tetragonal MgLiCuSnS4 (I-4) (+3% biaxial strain in the (001) plane, other dimensions held) was studied in HSE, where its calculated band gap Eg equals 2.10 eV.
Within GGA-PBEsol, tetragonal HfZr2SiO8 (I-42m) is found to have a calculated band gap Eg of 4.05 eV.
Within revTPSS, Sc4Zn3Ga (R-3m) is found to have a calculated band gap Eg of 0.00 eV.
Within r2SCAN+SOC, orthorhombic Sc3CuGa2AlGe2 (Amm2) is found to have a calculated band gap Eg of 0.00 eV.
Within evGW0@r2SCAN, orthorhombic CaCu2GeS4 (I222) is found to have a calculated band gap Eg of 2.28 eV.
orthorhombic Rb4HCl3 (Cmmm) (at 2 GPa) was studied in M11, where its calculated band gap Eg equals 9.28 eV.
orthorhombic Ru2RhNiAl4 (Pmm2) (-1% uniaxial strain along [100]) was studied in GGA-PBEsol, where its calculated band gap Eg equals 0.00 eV.
Ga2SeS (R3m) was studied in DFT-LDA, where its calculated band gap Eg equals 1.10 eV.
Within r²SCAN, hexagonal NaZnAs (P6_3/mmc) is found to have a calculated band gap Eg of 0.99 eV.
Within HSE03, orthorhombic Y3GaSe2 (Immm) (+1% biaxial strain in the (001) plane) is found to have a calculated band gap Eg of 0.00 eV.
Within B3PW91, rhombohedral CsNaSn2Cl6 (R3) is found to have a calculated band gap Eg of 4.34 eV.
Within M05-2X, orthorhombic SmYO2Br2 (Imma) is found to have a calculated band gap Eg of 8.20 eV.
Mo2GaC MAX phase (P63/mmc) was studied in OFR2, where its calculated band gap Eg equals 0.00 eV. Measurements on it find a band gap of 0 eV (a metal, no gap).
Within optPBE-vdW, monoclinic Zr2TiS2Se4 (C2/m) is found to have a calculated band gap Eg of 0.19 eV.
Within GW (G0W0@r2SCAN), Ge2Te5 (C2/m) (on the lattice of Sn2Te5) is found to have a calculated band gap Eg of 1.04 eV.
Within mTASK, orthorhombic Sn4Se2STe (Cmmm) (on the lattice of Pb4Se2STe) is found to have a calculated band gap Eg of 0.26 eV.